Compound & Symmetry & Case & measured & Method & Remark & Result \\
\hline
wolframite NiWO$_{4}$ & - & - & ordered moment = 2.25 μB (single crystal, for Ni, single-crystal neutron diffraction) & PBE0 & - & spin moment of Ni 1.72 μB \\
alpha-NbO2 & I41/a & - & bulk modulus = 235 GPa & r2SCANh & - & bulk modulus 245 GPa \\
cubic perovskite BaIrO$_{3}$ & - & - & a = 4.101 Å (diffraction) & BLYP & - & lattice constant a 4.123 Å \\
scheelite-type HfGeO$_{4}$ & - & - & volume = 10.34 Å³/atom (diffraction) & HSE06+D3 & - & volume 10.1 Å³/atom \\
schreibersite (Fe$_{3}$P) & - & - & formation enthalpy = -39 kcal/mol (298 K) & optB88-vdW & - & formation energy -0.31 eV/atom \\
perovskite KCoF$_{3}$ & - & - & volume = 13.49 Å³/atom (diffraction) & revPBE+D3 & - & volume 14.0 Å³/atom \\
zincochromite (ZnCr$_{2}$O$_{4}$) & - & - & - & SCAN & in its own antiferromagnetic order & magnetic moment 0.00 μB/atom \\
scheelite-type SrMoO$_{4}$ & I4$_{1}$/a & - & volume = 14.55 Å³/atom (diffraction) & r2SCAN0 & - & volume 14.4 Å³/atom \\
Ce$_{3}$Pd$_{3}$Bi$_{4}$ & I$\bar{4}$3d & - & a = 10.052 Å (X-ray diffraction) & optB86b-vdW & - & lattice constant a 9.976 Å \\
half-Heusler MnNiSb & F-43m & - & band gap = 0 eV (C1_b half-Heusler, metallic, no gap) & vdW-DF2 & - & calculated band gap 0.00 eV \\
2H-SnS$_{2}$ & P$\bar{3}$m1 & - & refractive index = 2.85 (at 589 nm, middle principal value), size of the birefringence = 0.69 (CdI2 type, single crystal, at 690 nm) & DFT-PBEsol & of the electrons alone, at long wavelengths & refractive index 2.73; birefringence 0.543 \\
Sr$_{2}$CuO$_{2}$Br$_{2}$ & I4/mmm & - & - & DFT-HSE06 & - & static dielectric constant 7.8 \\
alpha-Ti & P63/mmc & - & longitudinal speed of sound = 6.33 km/s (polycrystal, 293 K), transverse speed of sound = 3.19 km/s (polycrystal), Debye temperature = 420 K (α, calorimetric) & SCAN & - & longitudinal speed of sound 6.41 km/s; transverse speed of sound 3.41 km/s; Debye temperature 439 K \\
trigonal Te & - & geometry: r2SCAN-rVV10 & band gap = 0.33 eV (0 K) & DD-r2SCANH & without spin–orbit coupling, which may invert its bands & calculated band gap 0.43 eV \\
iron pyrite (FeS$_{2}$) & - & - & longitudinal speed of sound = 8000 m/s (pyrite, average P-wave velocity of mineral), transverse speed of sound = 5.45 km/s (pyrite), Debye temperature = 645 K (from Debye-type fit to thermal expansion) & r2SCAN+D4 & - & longitudinal speed of sound 8.40 km/s; transverse speed of sound 5.41 km/s; Debye temperature 748 K \\
zircon-type YbVO$_{4}$ & - & - & - & HSEsol & - & spin moment of Yb 0.99 μB \\